First-principles data

compound & symmetry & experiment & theory & mean atomic volume [Å³/atom] \\
\hline
C$_{14}$H$_{11}$Cl$_2$NO & P$\bar{1}$, No. 2 & - & r2SCAN+rVV10 & 10.3 \\
C$_{16}$H$_{18}$OS & P$\bar{1}$, No. 2 & - & r2SCAN+rVV10 & 8.7 \\
Mg8Ir4B & Fd-3m & - & r²SCAN & 17.3 \\
K$_2$PbO$_6$H$_6$ & R$\bar{3}$, No. 148 & - & r²SCAN & 10.9 \\
Pu$_2$BiK$_3$Te$_6$ & C2/m, No. 12 & - & r2SCAN+rVV10 & 36.6 \\
AlAsBr$_6$ & C2/m, No. 12 & - & r2SCAN+rVV10 & 32.0 \\
Fe$_3$CrAs$_4$ & Pm, No. 6 & - & r²SCAN & 14.9 \\
Pt$_2$Pd$_2$Fe & I4/mmm, No. 139 & - & r²SCAN & 14.6 \\
Fe5Ga2Si & I4/mmm & - & r²SCAN & 12.2 \\
Mn$_2$Nb & Fd$\bar{3}$m, No. 227 & - & r²SCAN & 14.7 \\
V6AlGe & Pm-3 & - & r²SCAN & 13.5 \\
Mg4RhIrGe2 & P-6m2 & - & r²SCAN & 17.3 \\
In$_2$ZrSc & P4/mmm, No. 123 & - & r²SCAN & 22.1 \\
Ra & Im-3m & volume = 68.22 Å³/atom (diffraction) & r²SCAN & 72.7 \\
PuK$_2$O$_4$ & I4/mmm, No. 139 & - & r2SCAN+U & 17.4 \\
InCa$_3$P & C2/m, No. 12 & - & r2SCAN+rVV10 & 30.3 \\